Simulation summary

GGA-PBEsol run on AgCd (Pm-3m), at 1.5 GPa finished: DOS within ~0.2 eV of EF = 0.247 states/eV per atom, average vF = 14.66 10⁵ m/s, direction-averaged Drude plasma frequency = 9.304 eV, ρ × λ (directional average) = 8.782 10⁻¹⁶ Ω m²
PBE+D3(BJ) run on fluorite-type AuIn2, (001) plane strained biaxially by +0.8% finished: DOS within ~0.2 eV of EF = 0.344 states/eV per atom, average vF = 11.44 10⁵ m/s
GGA-PBEsol run on Nb2AlC MAX phase, (10-10) plane strained biaxially by -1.5% finished: DOS within ~0.2 eV of EF = 0.390 states/eV per atom, strain energy Es = 7.789 meV per atom, average in-plane stress (σxx + σyy)/2 (tensile > 0) = -5.848 GPa
MS2 run on ScAu2Al (Fm-3m, #225), lattice parameters set to ScAu2In values finished: DOS within ~0.2 eV of EF = 0.451 states/eV per atom, average vF = 7.354 10⁵ m/s
r2SCAN meta-GGA run on 9R Li (R-3m, #166), [11-20]–[0001] shear strain: +3.38% finished: DOS within ~0.2 eV of EF = 0.458 states/eV per atom, average vF = 8.512 10⁵ m/s, direction-averaged Drude plasma frequency = 6.780 eV, ρ × λ (directional average) = 9.796 10⁻¹⁶ Ω m², strain energy Es = 0.412 meV per atom, σ_shear = 0.173 GPa [experiment: unstrained Li (Im-3m): plasma energy = 6.4 eV (Drude fit to optical data)]
r2SCAN meta-GGA run on C15 ZrZn2 (Fd-3m), -3% uniaxial strain along [001], other dimensions held finished: DOS within ~0.2 eV of EF = 1.175 states/eV per atom, strain energy Es = 9.435 meV per atom, stress along the uniaxial loading direction (positive for tension) = -6.340 GPa
GGA-PBEsol run on PbH2 (P42/mnm) finished: DOS within ~0.2 eV of EF = 0.139 states/eV per atom, elastic constant C11 = 31.79 GPa, elastic constant C12 = 32.14 GPa, elastic constant C13 = 29.15 GPa, elastic constant C33 = 84.08 GPa, elastic constant C44 = 11.17 GPa
GGA-PBEsol run on Ag (Fm-3m, #225) finished: DOS within ~0.2 eV of EF = 0.263 states/eV per atom, average vF = 14.17 10⁵ m/s, direction-averaged Drude plasma frequency = 9.213 eV, ρ × λ (directional average) = 8.325 10⁻¹⁶ Ω m² [experiment: plasma energy = 9.1 eV (Drude model parameter)]
PBEsol+SOC run on LaCo2B2 (I4/mmm, #139) finished: DOS within ~0.2 eV of EF = 0.431 states/eV per atom
DFT-LDA run on Ga (Cmce) finished: DOS within ~0.2 eV of EF = 0.218 states/eV per atom, average vF = 7.881 10⁵ m/s
GGA-PBEsol run on antiperovskite Sc3AlC finished: DOS within ~0.2 eV of EF = 0.226 states/eV per atom, G_Hill = 87.74 GPa, Hill-averaged Young's modulus = 206.5 GPa, elastic constant C11 = 234.2 GPa, elastic constant C12 = 42.47 GPa, elastic constant C44 = 82.71 GPa
GGA-PBEsol run on Mo2CoNi (Pmmm, #47) finished: DOS within ~0.2 eV of EF = 0.770 states/eV per atom, average vF = 3.557 10⁵ m/s, G_Hill = 125.1 GPa, Hill-averaged Young's modulus = 325.6 GPa, direction-averaged Drude plasma frequency = 5.859 eV, ρ × λ (directional average) = 8.309 10⁻¹⁶ Ω m²